{"compound": "tetragonal ScZr4Cu", "space_group": "P4/mmm", "method": "GGA-PBEsol", "cell volume per atom [A^3/atom]": 20.6}
{"compound": "monoclinic SnGeSeTe", "space_group": "P21/m", "system": "uniaxial strain ∥ [010]: -1%", "method": "rVV10", "cell volume per atom [A^3/atom]": 29.8}
{"compound": "cubic HfRhCo4", "space_group": "F-43m", "method": "MACE-MPA-0 (machine-learned potential)", "cell volume per atom [A^3/atom]": 12.9}
{"compound": "YZrPb", "space_group": "P4/nmm", "method": "SevenNet-0 (machine-learned potential)", "c44 [GPa]": 19.53, "Voigt-Reuss-Hill Poisson ratio ν_VRH": 0.421, "vL (polycrystal) [km s⁻¹]": 3.327, "polycrystalline transverse sound velocity [km s⁻¹]": 1.227, "θD from elastic constants [K]": 137.7}
{"compound": "tetragonal TiVPd2Si4", "space_group": "P4/mmm", "method": "PET-OMat-S (machine-learned potential)", "heat of formation [eV atom⁻¹]": -0.42}
{"compound": "hexagonal MgIn2P2", "space_group": "P63/mmc", "method": "SCAN+rVV10", "cell volume per atom [A^3/atom]": 22.4}
{"compound": "rhombohedral Sc2ZnAl3", "space_group": "R-3m", "method": "BEEF-vdW", "cell volume per atom [A^3/atom]": 17.8}
{"compound": "rhombohedral BaSrBiAsO6", "space_group": "R3", "method": "r²SCAN", "heat of formation [eV atom⁻¹]": -2.11}
{"compound": "orthorhombic HgSe", "space_group": "Pnma", "observed": "HgSe (F-43m): formation enthalpy = -46 kJ/mol, or -0.24 eV/atom (298 K, thermochemical tables)", "method": "HSE06+D3(BJ)", "heat of formation [eV atom⁻¹]": -0.24}
{"compound": "rhombohedral NaAgBr2", "space_group": "R-3m", "method": "PBEsol+D3(BJ)", "calculated bandgap energy [eV]": 2.08}
{"compound": "orthorhombic Sn2Ge5C", "space_group": "Cmm2", "method": "LDA", "remark": "without LO-TO splitting", "maximum zone-center phonon frequency (no LO-TO splitting) [cm^-1]": 497}
{"compound": "hexagonal CuF3", "space_group": "P6322", "system": "-1% (10-10) biaxial strain", "method": "HSE", "calculated smallest direct gap [eV]": 0.399, "E_strained − E_unstrained [meV/atom]": -60.13, "average in-plane normal stress (+ tensile, − compressive) [GPa]": -0.528}